Calculated properties

Task: estimate the GGA-PBEsol result for Cu substituting for Zn in CdZnO2 (space group P3m1) (1 in 9).
Answer: lattice constant a 3.375 Å, lattice constant c 5.591 Å, mean distance from the doped site to its 4 nearest neighbours 1.998 Å and change in volume per atom -0.096 %

Task: estimate the MACE-MPA-0 (machine-learned potential) result for ilmenite magnesium titanate.
Answer: volume 10.6 Å³/atom
Measurements on it find a volume of 10.26 Å³/atom (diffraction).

Task: estimate the HSE06@PBE result for chalcopyrite silver indium sulfide.
Answer: theoretical smallest direct gap 1.430 eV
In experiments on it, the band gap is 1.87 eV (chalcopyrite, direct).

Q: What does LAK give for Sr2PdO3 (space group Immm) (remark: doubtful)?
A: The theoretical widest gap near the Fermi level is 0.869 eV.

Task: estimate the GGA-PBEsol result for a neutral antimony-on-tellurium antisite defect (next to 1 Bi and 2 Sb) in a sheet of BiSbSTe2 (20-atom cell, from the pure elements) (remark: doubtful).
Answer: formation energy 1.19 eV

Q: What does r²SCAN give for the (0001) alpha-quartz germanium dioxide surface (9.6 Å film) (remark: doubtful: it includes the strain energy of another functional's geometry)?
A: The surface energy is 0.62 J/m2.

Task: estimate the GGA-PBEsol result for ScInAl6N8 (space group Cm).
Answer: electron effective mass 0.32 m_e

Task: estimate the GGA-PBE result for the (11-20) surface of Ca3SSe2 (space group P-6m2) (10.2 Å film).
Answer: electron affinity 2.46 eV